Calculated properties

- orthorhombic GaMoPt in Cmmm, orthorhombic, +2% uniaxial strain parallel to [100]: r2SCAN unit cell dimension a 3.954 Å, lattice parameter b 11.76 Å, lattice constant c 3.943 Å, crystallographic density D$_x$ 13.07 g/cc, average nearest-neighbour interatomic distance 2.611 Å, shortest Mo–neighbor distance in the first coordination shell 2.528 Å
- Cu2SnGeO6 in Pmm2, -1% biaxial strain in the (001) plane: r²SCAN+D3(BJ) unit cell dimension a 3.046 Å, lattice parameter b 7.701 Å, lattice constant c 4.997 Å, crystallographic density D$_x$ 5.871 g/cc, average nearest-neighbour interatomic distance 1.878 Å, shortest Sn–neighbor distance in the first coordination shell 1.953 Å
- orthorhombic Cu$_2$HgSe$_4$Sn in Fmm2, orthorhombic: r2SCAN unit cell dimension a 8.297 Å, lattice parameter b 8.303 Å, lattice constant c 11.48 Å, crystallographic density D$_x$ 6.401 g/cc, average nearest-neighbour interatomic distance 2.474 Å; vs lab value: Cu2HgSe4Sn (tetragonal, I-42m): density 6.45 g/cm³
- monoclinic titanium tritelluride (TiTe$_3$) in P2$_1$/m, monoclinic, +3% uniaxial strain parallel to [100]: r²SCAN+D3(BJ) unit cell dimension a 6.062 Å, lattice parameter b 3.737 Å, lattice constant c 9.906 Å, crystallographic density D$_x$ 6.459 g/cc, average nearest-neighbour interatomic distance 2.809 Å, shortest Te–neighbor distance in the first coordination shell 2.802 Å
- rhombohedral Bi$_2$CaHg$_2$Na$_2$ in R-3m, rhombohedral, -2% isotropic strain within the (0001) plane: r2SCAN unit cell dimension a 5.121 Å, lattice constant c 27.18 Å, crystallographic density D$_x$ 7.304 g/cc, average nearest-neighbour interatomic distance 3.155 Å, shortest Bi–neighbor distance in the first coordination shell 3.067 Å, distance from bismuth to the furthest atom in its first coordination sphere 3.646 Å
- Pb2Al2O5 in Immm: r2SCAN unit cell dimension a 3.973 Å, lattice parameter b 6.085 Å, lattice constant c 15.27 Å, crystallographic density D$_x$ 4.931 g/cc, average nearest-neighbour interatomic distance 1.866 Å; vs lab value: Pb2Al2O5 (cubic): density 6650 kg/m³
- K2BaPtO4 in I-4m2: r2SCAN unit cell dimension a 6.300 Å, lattice constant c 6.998 Å, crystallographic density D$_x$ 5.675 g/cc, average nearest-neighbour interatomic distance 2.233 Å
- hexagonal Al$_3$Hf$_4$ in P6/mmm, hexagonal, +4.5% isotropic strain within the (0001) plane: r2SCAN unit cell dimension a 5.565 Å, lattice constant c 5.284 Å, crystallographic density D$_x$ 9.315 g/cc, average nearest-neighbour interatomic distance 2.806 Å, shortest Hf–neighbor distance in the first coordination shell 2.555 Å, distance from hafnium to the furthest atom in its first coordination sphere 3.457 Å; vs lab value: unstrained Al3Hf4 (P6/mmm): a = 5.334, c = 5.429 Å (powder), density 9.844 g/cm³ (X-ray)
- orthorhombic Ag$_2$SSe$_2$Sn in Cmc2$_1$, orthorhombic: HSE06 unit cell dimension a 12.78 Å, lattice parameter b 7.379 Å, lattice constant c 6.843 Å, crystallographic density D$_x$ 5.397 g/cc, average nearest-neighbour interatomic distance 2.526 Å, shortest Ag–neighbor distance in the first coordination shell 2.609 Å
- rhombohedral AlIn$_3$O$_6$ in R3, rhombohedral, at 9 gigapascals: r2SCAN unit cell dimension a 5.275 Å, lattice constant c 13.77 Å, crystallographic density D$_x$ 7.016 g/cc, average nearest-neighbour interatomic distance 1.963 Å, average distance from the In site to its 6 nearest neighbors 2.168 Å
- orthorhombic cobalt metal (Co) in Cmcm, orthorhombic, FM ordering: r2SCAN unit cell dimension a 2.445 Å, lattice parameter b 9.286 Å, lattice constant c 7.579 Å, crystallographic density D$_x$ 9.098 g/cc, average nearest-neighbour interatomic distance 2.372 Å; vs lab value: Co (hexagonal, P63/mmc): density 8.9 g/cm³ (298 K)
- tetragonal FeHf$_2$PtSb$_2$ in I-42d, tetragonal: HSE06 unit cell dimension a 6.201 Å, lattice constant c 12.27 Å, crystallographic density D$_x$ 11.99 g/cc, average nearest-neighbour interatomic distance 2.638 Å, shortest Hf–neighbor distance in the first coordination shell 2.630 Å, distance from hafnium to the furthest atom in its first coordination sphere 3.288 Å
- monoclinic Au$_2$Ba$_3$OSr in C2/m, monoclinic: r2SCAN unit cell dimension a 7.295 Å, lattice parameter b 16.90 Å, lattice constant c 4.985 Å, crystallographic density D$_x$ 6.728 g/cc, average nearest-neighbour interatomic distance 2.878 Å, ∠(a, c) of the conventional cell 133.1 deg
- monoclinic Al$_3$As$_2$Ga$_5$P$_6$ in Cm, monoclinic: r2SCAN unit cell dimension a 12.92 Å, lattice parameter b 3.897 Å, lattice constant c 13.50 Å, crystallographic density D$_x$ 3.796 g/cc, average nearest-neighbour interatomic distance 2.374 Å, ∠(a, c) of the conventional cell 100.0 deg
- tetragonal Cl$_5$Cs$_2$In in P4/mmm, tetragonal: HSE06 unit cell dimension a 7.572 Å, lattice constant c 5.208 Å, crystallographic density D$_x$ 3.103 g/cc, average nearest-neighbour interatomic distance 2.816 Å
- LaY4ScO9 in Cm: PBEsol unit cell dimension a 13.74 Å, lattice parameter b 3.479 Å, lattice constant c 8.555 Å, crystallographic density D$_x$ 5.609 g/cc, average nearest-neighbour interatomic distance 2.206 Å, ∠(a, c) of the conventional cell 98.34 deg